- Cd3Se5Sn [C222]: DD-RSH-CAM with spin-orbit coupling calculated VBM–CBM gap 2.02 eV
- BiCl4Li [P-1]: r2SCAN+rVV10 calculated VBM–CBM gap 3.83 eV
- tetragonal CsO4Re [I41/a]: DFT (r2SCAN) calculated VBM–CBM gap 4.88 eV
- Rb2Sn2O3 [R-3m]: r2SCAN+rVV10 calculated VBM–CBM gap 1.24 eV
- F4Hg3Tl4 [Pmm2]: hybrid DFT (HSE06) calculated VBM–CBM gap 0.89 eV
- Ca2TiO4 [Pbam]: hybrid DFT (HSE06) calculated VBM–CBM gap 4.41 eV
- Be2GaLiS4 [I-42m]: hybrid DFT (HSE06) calculated VBM–CBM gap 4.27 eV
- Bi2F8O4Pb5 [P-1]: DD-r2SCANH with spin-orbit coupling calculated VBM–CBM gap 4.45 eV
- MgN2Sn [R-3m]: hybrid DFT (HSE06) calculated VBM–CBM gap 3.21 eV; vs measured: MgN2Sn (alloy, Fm-3m): band gap 2.3 eV
- BF5Hg4 [P1]: hybrid DFT (HSE06) calculated VBM–CBM gap 1.71 eV
- LiMnSb [P4/nmm]: hybrid DFT (HSE06) calculated VBM–CBM gap 1.04 eV
- BeO3Ti [C2/m]: hybrid DFT (HSE06) calculated VBM–CBM gap 3.88 eV
- BiClO [Pnma]: r2SCAN+rVV10 calculated VBM–CBM gap 3.46 eV; vs measured: BiClO (P4/nmm): band gap 3.46 eV (at an unstated temperature)
- Li2O2Zn [P-4m2]: hybrid DFT (HSE06) calculated VBM–CBM gap 4.51 eV
- Ge2S2Sb2Se3 [Cm]: optB86b-vdW calculated VBM–CBM gap 0.00 eV
- YAsS [C2/m]: r2SCAN+D4 calculated VBM–CBM gap 0.00 eV